With CAM-B3LYP, we obtain for wurtzite GaP (space group P63mc) a calculated electronic band gap of 4.8 eV. Measurements on GaP (P63mc) find a band gap of 2.19 eV (nanostructure, film, 10 K, photoluminescence excitation).

Calculations on HfTiBS (space group P63mc) with r2SCAN+SOC yield a calculated electronic band gap of 0.0 eV.

Calculations on YAuInAl<sub>4</sub> (space group P4/mmm) (in the YRhInAl<sub>4</sub> lattice) with r2SCAN yield a ρ(300 K) of 21 μΩ·cm.

Calculations on AlYPd<sub>2</sub> (space group P4/mmm) with HSEsol (remark: doubtful) yield an electronic DOS in a window of about ±0.2 eV centered on the Fermi energy of 0.367 states/eV per atom and an average Fermi velocity of 7.107 10⁵ m/s.

With PBEsol, we obtain for Mg<sub>3</sub>Hg<sub>2</sub>ZnTe<sub>6</sub> (space group P3m1) (remark: without LO-TO splitting) a highest optical phonon frequency at Γ of 276 cm-1.

Calculations on CuAu-ordered silver indium selenide (space group P-4m2) with HSE06 yield a calculated minimum direct energy gap of 0.748 eV and a hole eff. mass (directional harmonic avg.) of 0.228 mₑ. In experiments on AgInSe2 (I-42d), the band gap is 1.18 eV.

Calculations on Ti<sub>6</sub>LiAs<sub>2</sub> (space group P-62m) with HSE06 yield a c<sub>33</sub> of 191.1 GPa, a c<sub>44</sub> of 102.3 GPa, a Poisson's ratio (Hill) of 0.232, a speed of sound (longitudinal, polycrystalline) of 6.922 km/s, a transverse sound velocity v<sub>t</sub> of the polycrystalline aggregate of 4.090 km/s and a Θ<sub>D</sub> (elastic) of 540.5 K.

Calculations on TiRu<sub>2</sub>Al<sub>3</sub> (space group Pm) with r2SCAN yield a calculated density of 6.243 g cm⁻³, a mean nearest-neighbour (NN) spacing of 2.529 Å, a lattice parameter along the a axis of 4.327 Å, a b-axis length of 3.103 Å, a c-axis length of 6.799 Å and a ∠(a, c) of the conventional cell of 105.4 °.